Computed values

We ran PBE on MnFe4Pt2Pd3 (space group Pm, No. 6) and found that its mean atomic volume is 14.1 A^3/atom.

We ran HSE06@PBE on NaLi3C2O6 (space group C2/m) (at 4 GPa) and found that its calculated bandgap is 6.42 eV.

When Ag is calculated with PBE+D2, the mean atomic volume is 17.6 A^3/atom. When it is measured, the volume is 17.06 Å³/atom (diffraction).

When MgNiO2 (space group R-3m, No. 166) is calculated with r2SCAN, the calculated bandgap is 2.57 eV.

When α-Ta2C (space group P-3m1, No. 164) is calculated with LDA (remark: doubtful: the k-mesh, or the interpolation on it, may be too coarse), the DOS near E_F (about ±0.2 eV) is 0.233 states/eV per atom and the Fermi-surface average of v_F is 3.963 10⁵ m/s.

When Fe7Co (space group Im-3m, No. 229) (under uniaxial strain of -1% in the [110] direction) is calculated with PBE, the magnetization M is 2.29 Bohr magnetons per atom.

When Ba2MnHgS4 (space group P4/mmm) (spins alternating (110) planes) is calculated with PBE, the mean atomic volume is 30.4 A^3/atom.

When a 2D form of Bi2Te3 (biaxial in-plane strain ε = +2%) is calculated with PBE+D3(BJ), the electron affinity (EA) is 4.66 eV.